Computed values

crystal	space group	system	experimental value	functional	remark	net magnetic moment μ [μB/atom]
rocksalt europium monoxide	-	(110)-oriented surface, film 7.0 angstroms in thickness	-	r²SCAN	-	3.5
L12 FeNi$_{3}$	Pm$\bar{3}$m, #221	(111)-oriented surface, film 10.2 angstroms in thickness	-	vdW-DF-C09	-	1.2
L10 PtCo	P4/mmm, #123	-	net moment 1.2 μB/atom	GGA-PBE	-	1.1
monoclinic MoFeSi$_{2}$	P2$_{1}$, #4	(001)-oriented surface, film 14.0 angstroms in thickness	-	GGA-PBEsol	-	0.3
NiAs-type CrTe	P63/mmc	(11-20) surface, 8.1 Å film	-	HSE03	-	2.0
monoclinic V$_{2}$TiHfO$_{8}$	Pm, #6	-	-	HSE06	-	0.2
cubic AlMn$_{3}$Ni$_{4}$	Im$\bar{3}$m, #229	-	-	WC	-	1.6
rutile vanadium dioxide	-	(100)-oriented surface, film 6.8 angstroms in thickness	-	PW91	-	0.3
tetragonal MnCaSi	P4/nmm, #129	-	-	r²SCAN	-	0.8
monoclinic NiMnCl$_{2}$Br$_{2}$	C2/m, #12	free-standing 2D crystal, 1L	-	r2SCAN+rVV10	-	1.2
orthorhombic Ni$_{3}$FeB$_{2}$	Fmm2, #42	(110)-oriented surface, film 3.6 angstroms in thickness	-	GGA-PBE	-	0.5
trigonal Co$_{2}$Fe	P$\bar{3}$m1, #164	(0001)-oriented surface, film 6.2 angstroms in thickness	-	LDA	-	2.0
orthorhombic Al$_{5}$PtNi$_{2}$CoRu	Amm2, #38	-	-	GGA-PBEsol	-	0.1
CuCrS2	R3m	(11-20) surface, 5.2 Å film	-	SCAN	-	0.8
L12 PtFe$_{3}$	-	-	saturation moment per atom 2.2 μB (Cu3Au (L1_2) type, ordered, extrapolated to 0 K, magnetization)	LDA (VWN)	-	2.1
monoclinic Ni$_{3}$CuI$_{8}$	C2/m, #12	free-standing 2D crystal, 1L	-	LDA	-	0.4
cubic PbFeRu$_{2}$	Fm$\bar{3}$m, #225	(110)-oriented surface, film 11.0 angstroms in thickness	-	GGA-PBEsol	-	1.0
rhombohedral iron(III) oxide	R$\bar{3}$c, #167	(0001)-oriented surface, film 4.4 angstroms in thickness	-	GGA-PBE	-	1.1
monoclinic chromium(II) bromide	C2/m, #12	free-standing 2D crystal, 2 monolayers	-	r2SCAN+rVV10	not the ground state	1.3
cobalt tantalum niobium oxide CoTaNbO₆	Cm, monoclinic	-	-	GGA-PBEsol	-	0.3
Fe	-	(001) film, about 13 Å thick, with Mo for the outermost Fe	-	GGA-PBEsol	-	1.6
tetragonal Mn$_{2}$BaSb$_{2}$	I4/mmm, #139	-	-	r²SCAN	not the ground state	1.6
rhombohedral iron palladium	R$\bar{3}$m, #166	-	FePd (disordered fcc, Fm-3m): saturation moment per atom 1.5 μB (298 K, atomically disordered)	GGA-PBEsol	-	1.6
orthorhombic NbTaTi$_{2}$O$_{8}$	Immm, #71	-	-	MS2	-	0.1
iron monoboride	-	(001)-oriented film, thickness t ≈ 7 Å	-	RPBE	-	0.7
ReAg2Cl6	R-3	sheet, 1 layer	-	HSE06@PBE	-	0.3
FeAl	Pm-3m	(110) surface, 10.1 Å film	-	MS2	-	0.7
hexagonal CoMnGe$_{2}$	P6/mmm, #191	-	-	r²SCAN	-	0.5
tetragonal TiBrCl	P4/nmm, #129	(100)-oriented surface, film 11.5 angstroms in thickness	-	GGA-PBE	-	0.7
monoclinic NiPd$_{3}$	C2/c, #15	(001)-oriented surface, film 8.8 angstroms in thickness	-	vdW-DF-cx	-	0.4
tetragonal AlZn$_{2}$Mn$_{3}$	P4/mmm, #123	(110)-oriented surface, film 5.8 angstroms in thickness	-	GGA-PBE	-	1.6
orthorhombic chromium tantalate	Pmn2$_{1}$, #31	(100)-oriented surface, film 9.1 angstroms in thickness	-	WC	-	0.5